Calculated properties

gallium monosulfide, nanosheet, -0.8% uniaxial strain along a shortest lattice vector by SCAN => computed smallest direct gap 3.279 eV
SrH2 (space group Fm-3m) by GW (G0W0@PBE) => computed smallest direct gap 4.917 eV
InGa3O6 (space group Cm), -3% uniaxial strain along [100], other dimensions held by DFT-PBEsol => computed smallest direct gap 1.802 eV [lab value: In0.5Ga1.5O3 (alloy, monoclinic beta-Ga2O3 type (dominant), C2/m): band gap = 4.55 eV (film)]
CHfSiO6 (space group P1), +3% biaxial strain in the (100) plane by GW (G0W0@PBE) => computed smallest direct gap 7.192 eV
trigonal GaGe$_2$SbSe$_5$ (space group P3m1, no. 156) by DFT-PBEsol (remark: doubtful: the gap is so narrow that the bands may be crossed or inverted) => computed smallest direct gap 0.375 eV
rhombohedral Al$_2$GaO$_6$Sc (space group R3, no. 146), +1.6% biaxial strain in the (11-20) plane by GLLB-SC => computed smallest direct gap 7.067 eV
rhombohedral ordered Cd$_{0.5}$Zn$_{0.5}$SnO$_3$ (space group R3, no. 146) by DFT (LDA) => computed smallest direct gap 1.268 eV
zirconium disulphide, nanosheet by DFT-PBEsol => computed smallest direct gap 1.624 eV